DFT results

Crystal & Symmetry & expt. & Method & Remark & ΔE$_{f}$ [eV atom⁻¹] \\
\hline
YSc$_{6}$N$_{7}$ & Immm, no. 71 & - & DFT (r2SCAN) & - & -2.1 \\
Fe6Pt2PdNi & P4mm & - & MACE-MPA-0 (machine-learned potential) & - & -0.1 \\
Zn6Te5S & P31m & - & PET-OMAD-S (machine-learned potential) & - & -0.5 \\
MgAl2Se3S & Cm & - & TM & - & -1.0 \\
SrCu$_{3}$Si$_{2}$ & P6$_{3}$/mmc, no. 194 & - & DFT-PBEsol & - & -0.3 \\
Ti$_{3}$Fe$_{3}$As$_{2}$P & P-6, no. 174 & - & MACE-MPA-0 (machine-learned potential) & - & -0.8 \\
SnSO & Imma, no. 74 & - & DFT-PBEsol & - & -1.0 \\
Ca2Cd2P3 & C2/m & - & PET-OMAD-S (machine-learned potential) & - & -0.7 \\
HfZr$_{3}$NbN$_{5}$ & Imm2, no. 44 & - & DFT (LDA) & doubtful: it includes the strain energy of another functional's geometry & -2.0 \\
CuGeNO & Pmc2$_{1}$, no. 26 & - & DFT-PBEsol & doubtful: two programs disagree under PBEsol & -0.6 \\
Ti$_{3}$Ir$_{2}$NiGaSi$_{2}$ & Amm2, no. 38 & - & MACE-MPA-0 (machine-learned potential) & - & -0.8 \\
CsBr$_{3}$ & Pnma, no. 62 & formation enthalpy -432.6 kJ/mol (298.15 K, National Bureau of Standards evaluation of measurements) & DFT (LDA) & doubtful: it includes the strain energy of another functional's geometry & -1.3 \\
BaSrHg$_{4}$ & F-43m, no. 216 & - & rMS-RPBEl & doubtful: it includes the strain energy of another functional's geometry & -0.4 \\
Co$_{2}$CuAl$_{3}$ & P4/mmm, no. 123 & - & DFT-PBEsol & - & -0.5 \\
CdAl$_{4}$SbAs$_{3}$Se & Pm, no. 6 & - & hybrid DFT (HSE06) & - & -0.6 \\
Mn$_{5}$Te$_{4}$ & I4/m, no. 87 & - & DFT-PBEsol & - & -0.1 \\